First-principles data

At the HSE06, with the vacuum from r2SCAN+rVV10 level, the (100) surface of CdAl2Te4 (P-42m) shows an ionisation energy by HSE06 of 6.51 eV and an electron affinity by HSE06 at the most stable face of 4.23 eV.
At the DFT (PBE) level, Cs₆Al₄O₉ (No. 166) shows a net moment of 0.00 μB/atom.
According to HSE06 hybrid DFT, LiGe₂N₃ (No. 9) has a calculated least direct gap of 3.62 eV. When LiGe2N3 (Cmc21) is measured, the band gap is 4.16 eV.
According to BEEF-vdW, a H interstitial (Hᵢ) in DyHfGa₆ (No. 225) (remark: 4f moments left out) has a binding energy of one added H atom of -1.00 eV, a volume that one added H atom takes up of 6.0 Å³ and a change of the cell's net moment with one H atom added of 0.00 μB.
At the r2SCAN meta-GGA level, CsMoO3(OH) (P21/c) shows a density of 3.80 g/cm³, an energy above competing phases of 36 meV/atom and a cohesive energy of 4.82 eV/atom.
According to r2SCAN meta-GGA, SrGa₄ (No. 139) has a net moment of 0.00 μB/atom.
According to r2SCAN meta-GGA, Ac₂O₂Te (No. 139) has an energy of formation of -3.29 eV/atom.
According to HSE06+D3, CsNaMg(CO₃)₂ (No. 148) has a volume of 12.9 Å³/atom.
At the r2SCAN meta-GGA level, Ta2As (P4/nmm) shows a density of 13.60 g/cm³, a cohesive energy of 6.67 eV/atom and a states at Fermi level of 0.449 per eV per atom.
At the r2SCAN+rVV10 level, the (0001) face of LiTh₂Te₃ (No. 164) shows a surface energy of 0.32 J/m2.
At the r2SCAN meta-GGA level, Zr₂Ga₆H (No. 139) shows a density of 7.08 g/cm³, a cohesive energy of 3.70 eV/atom and a states at Fermi level of 0.279 per eV per atom.
At the HSE06 hybrid DFT level, CoAuO₂ (No. 194) shows a calculated band gap of 1.46 eV.
At the r2SCAN meta-GGA level, TbNiSi₂ (No. 63) (remark: 4f moments left out) shows a net moment of 0.00 μB/atom.
According to HSE (25% exact exchange in Si, 33% in Ge) defect energies with mass action, Si, doped with 10^19.5 cm⁻³ Ga, grown at 1100 °C has a log10 of the holes per cm³ of 19.50, a log10 of the solubility per cm³ of 19.90 and a supersaturation of -0.206 eV.
According to r2SCAN meta-GGA, SrLuPt₂ (No. 221) has a density of 12.26 g/cm³, an energy above competing phases of 69 meV/atom, a cohesive energy of 5.44 eV/atom and a states at Fermi level of 0.44 per eV per atom.
According to DFT (PBE), the (100) surface of Lu3HfN4 (Pm-3m) has a surface energy of 1.22 J/m2.
At the r2SCAN+rVV10 level, CaHgO2 (P63/mmc) shows a net moment of 0.00 μB/atom.
According to PBEsol, Si: silicon with 3 Au added and 1 Si removed, in charge state −1, structure dd8cf4 has an energy from the start of -0.60 eV.
According to r2SCAN+rVV10, the (110) face of half-Heusler LiMgP has an ionization energy of 4.84 eV.
According to HSE06 hybrid DFT, AcZn₃P₃ (No. 62) has a calculated band gap of 0.68 eV.
At the r2SCAN meta-GGA level, KBa₃SbO₆ (No. 167) shows a density of 5.79 g/cm³, an energy above competing phases of -73 meV/atom and a cohesive energy of 4.88 eV/atom.
According to DFT (PBE), the H₂N–Si(μ-NH)Si–OH dimer structure strained by +1.5% has a strain and crowding energy of -0.16 eV per dimer.
At the r2SCAN+rVV10 level, Rh2TiTe4 (C2/m) shows a density of 7.77 g/cm³, a cohesive energy of 4.38 eV/atom and a states at Fermi level of 0.396 per eV per atom.
According to r2SCAN+rVV10, MgSnI₄ (No. 12) has a net moment of 0.00 μB/atom.
At the an optimally tuned hybrid (PBE-based, with a spin-orbit correction) level, LuTeBr (No. 59) shows a calculated excess of the least direct gap over the band gap, by the optimally tuned hybrid of 0.12 eV.
At the r2SCAN meta-GGA level, Co₂Ni₃Ga₄ (No. 162) shows a density of 8.92 g/cm³, an energy above competing phases of 60 meV/atom, a cohesive energy of 4.13 eV/atom and a states at Fermi level of 0.40 per eV per atom.
According to r2SCAN+rVV10, cadmium iodate (No. 15) (gap: HSE06, wavelength: 589, thickness: 500) has a calculated Kane energy of the transition across the least direct gap of 0.12 eV.
According to r2SCAN meta-GGA, K3VMo3O13·2H2O (C2/m) has a density of 3.41 g/cm³, an energy above competing phases of 6 meV/atom and a cohesive energy of 4.93 eV/atom.
According to DFT (PBE), LiBaN (No. 194) has a net moment of 0.00 μB/atom.
According to r2SCAN meta-GGA, CsNa₄LaO₄ (No. 164) has a density of 3.94 g/cm³ and a cohesive energy of 3.81 eV/atom.
At the HSE06 hybrid DFT level, La₃SbS₃ (No. 9) shows a calculated band gap of 1.26 eV.
At the r2SCAN+rVV10 level, lithium hexafluorostannate (No. 162) shows an energy of formation of -3.04 eV/atom.